1. Ag₃GeF₇ (R3m, No. 160), -1.5% uniaxial strain along [11-20]: hybrid DFT (HSE06) calculated smallest direct gap 2.719 eV
2. AlGa3O6 (R3), +3% biaxial strain in the (0001) plane, other dimensions held: HSE06@PBE calculated smallest direct gap 4.414 eV; vs measured: Al0.5Ga1.5O3 (alloy, monoclinic beta, C2/m): band gap = 5.15 eV (film, XPS energy loss onset)
3. TeS₂ (tellurium disulfide) (R-3m, No. 166): rev-vdW-DF2 calculated smallest direct gap 0.366 eV
4. MoO₃ (molybdic oxide) (P-42₁m, No. 113): WC calculated smallest direct gap 0.788 eV; vs measured: MoO3 (orthorhombic alpha-MoO3, Pnma): smallest direct gap = 3.2 eV (nanostructure, diffuse reflectance spectroscopy)
5. Mg₂LaZnP₃ (P6₃/mmc, No. 194): v2-sregTM calculated smallest direct gap 1.534 eV
6. Mg2Hg3S4Se (Imm2): hybrid DFT (HSE06) calculated smallest direct gap 1.524 eV
7. palmierite-type Ba₃Nb₂O₈: PBEsol0 calculated smallest direct gap 6.827 eV
8. C₇H₁₂Cl₆N₆O₆ (C2, No. 5), at 2 GPa: PBEsol+D3(BJ) calculated smallest direct gap 3.877 eV
9. BaLaNaS3 (Cmcm): B3LYP calculated smallest direct gap 3.678 eV
10. As₂TeO₆ (Aea2, No. 41): hybrid DFT (HSE06) calculated smallest direct gap 1.945 eV, median energy of the optical transitions 8.962 eV
11. KLiTlAs (R3m, No. 160): SCAN calculated smallest direct gap 0.996 eV
12. Ga₂AlP₃ (P3m1, No. 156): HSE06@PBE calculated smallest direct gap 2.622 eV